Calculated properties

compound	symmetry	system	functional	remark	result	lab value
YKS2	P63/mmc	-	r2SCAN meta-GGA	-	theoretical smallest direct gap 3.424 eV	-
Sn6AgCo	R-3	-	PET-OMat-S (machine-learned potential)	-	volume 25 Å³/atom	-
Ni9Pt2Ge	I4/mmm	I4/mmm-type order, 67% pairs of dissimilar atoms	r2SCAN+rVV10	-	net moment 0.5 μB/atom	-
GaMnVC	P-6m2	-	PET-OMat-S (machine-learned potential)	-	shear modulus (Hill average) 104.7 GPa; Young's modulus (Hill average) 256.3 GPa; elastic constant C11 289.3 GPa; elastic constant C12 76.36 GPa; elastic constant C13 99.90 GPa; elastic constant C33 260.7 GPa	-
Pb3ZnS4	Pmm2	-	PET-OMat-S (machine-learned potential)	-	energy of formation -0.5 eV/atom	-
laitakarite (Bi4Se3)	R-3m	+2.4% uniaxial strain along [11-20], other dimensions held	r2SCAN+D3(BJ)-ATM	-	energy relative to the unstrained cell 4.325 meV/atom; uniaxial stress, positive in tension 1.818 GPa	-
Cs2PdS2	Cmc21	-	DFT (PBEsol)	-	volume 29 Å³/atom	-
InCuSiTe4	I-4	-	DFT (PBEsol)	doubtful	static permittivity 14	-
SnGe2O6	P-31m	-	DFT (PBEsol)	doubtful: two programs disagree under PBEsol	hole mass (harmonic mean over directions) 2.366 m_e	-
ordered TiTa0.5Nb0.5Co6	P4/mmm	-0.8% [100] uniaxial strain	MS1	-	density of states within about 0.4 eV of the Fermi level 0.634 states/eV per atom	-
ReCuPb2O6	Fm-3m	-	PET-OMat-S (machine-learned potential)	-	volume 13 Å³/atom	-
Ru2TiTa	P4/mmm	-	PET-OMat-S (machine-learned potential)	-	bulk modulus 226 GPa	-
wurtzite CdSe	P63mc	-	HSE06 hybrid DFT	-	volume 29 Å³/atom	volume = 28.05 Å³/atom (diffraction)
rhombohedral perovskite NbKO3	-	(10-10) in-plane biaxial strain of +1%	DFT (PBEsol)	-	volume 13 Å³/atom	unstrained NbKO3 (P4mm): volume = 12.98 Å³/atom (diffraction)
Au3Ag2Zn	Cmmm	-1.5% uniaxial strain along [100], other dimensions held	r2SCAN meta-GGA	-	mean distance to the nearest neighbour 2.790 Å; shortest distance from Ag to its first shell of neighbours 2.799 Å; longest distance from Ag to its first shell of neighbours 2.982 Å	-
CuPt12Ti3	P4/mmm	cell parameters taken from Mn3Pt12Cu	r2SCAN+rVV10	-	density of states within about 0.4 eV of the Fermi level 0.548 states/eV per atom	-